Calculated properties

| Compound | Space group | Case | Functional | Calculated E_g [eV] | experiment |
|---|---|---|---|---|---|
| PbSnSeTe | #26 | - | DFT-HSE06 | 0.7 | - |
| CuTaTi | #129 | on the lattice of TiWCu | HISS+SOC | 0.0 | - |
| WCdCa₂O₆ | #87 | at 6 GPa | DD-PBE0 | 4.8 | - |
| GaRh₂Ti | #123 | - | optB88-vdW | 0.0 | - |
| Zn₂TaTi₃ | #164 | on the lattice of Ti3TaSn2 | optPBE-vdW | 0.0 | - |
| VLi₂NaO₄ | #121 | - | DFT-HSE06 | 5.4 | - |
| AuSrGe | #187 | - | DFT-HSE06 | 0.0 | - |
| AlGa₂N₃ | #156 | - | QSGW | 4.5 | AlGa2N3 (alloy, P63mc): band gap 4.09 eV (film, photoluminescence peak) |
| Al4BAs3P2 | R3m | - | N12 | 0.6 | - |
| Zr₂As₂S | #139 | - | DFT-HSE06 | 0.0 | - |
| Pt₂KSe₃ | #166 | - | DFT-HSE06 | 1.6 | - |
| IrRbSe₂ | #160 | - | M11 | 6.3 | - |
| SiF₃ | #225 | - | SCAN+rVV10 | 4.4 | - |
| HfZrS4 | P2/m | -1.6% biaxial strain in the (001) plane | HSE06+D3(BJ) | 1.5 | - |
| TiGeSi | #43 | - | DFT-r2SCAN | 0.0 | - |
| AlIr₂Sr₂Si | #99 | -3% biaxial strain in the (001) plane | HSE12 | 0.0 | - |
| Al₂CuBa | #166 | - | HSE12s | 0.0 | - |
| PtRh₂Pd | #119 | - | DFT-HSE06 | 0.0 | - |
| beta-dimagnesium silicide | - | +2.4% uniaxial strain along [001], other dimensions held | DFT (LDA) | 0.1 | unstrained Mg2Si (antifluorite, Fm-3m): band gap 0.77 eV (0 K) |
| PdNa₂F₃Br | #38 | - | DFT-HSE06 | 1.6 | - |
| Hg₃BeTeS₃ | #160 | -0.8% uniaxial strain along [1-100] | r2SCAN+rVV10 | 0.7 | - |
| Ga₅PdLa | #123 | - | WC | 0.0 | - |
| Al₂GaInN₄ | #166 | - | DFT-r2SCAN | 2.7 | - |
| ZnSiGeO₅ | #15 | - | DFT-HSE06 | 4.5 | - |
| Al2PAs | R-3m | on the lattice of Ga2PAs | DFT-PBEsol | 0.2 | - |
| Ti4CuAl5 | P-6m2 | - | DFT-r2SCAN | 0.0 | - |
| AgCuNiSnTe4 | I-4 | - | DFT-PBEsol | 0.0 | - |
| ordered Zr₀.₅Ti₀.₅Al₃ | #123 | - | DFT-HSE06 | 0.0 | - |
| ScBiSbInO₆ | #146 | at 4 GPa | DD-PBE0 | 4.2 | - |
| Al₃Ga₂InAs₄Sb₂ | #8 | - | DFT-HSE06 | 0.8 | - |
| rock-salt GaTe | Fm-3m | +4.5% shear strain between [001] and [110] | DFT-HSE06 | 0.0 | unstrained GaTe (C2/m): band gap 1.8 eV (0 K) |
| Rb₂ZnCl₄ (rubidium zinc chloride) | #139 | - | DFT-HSE06 | 4.8 | - |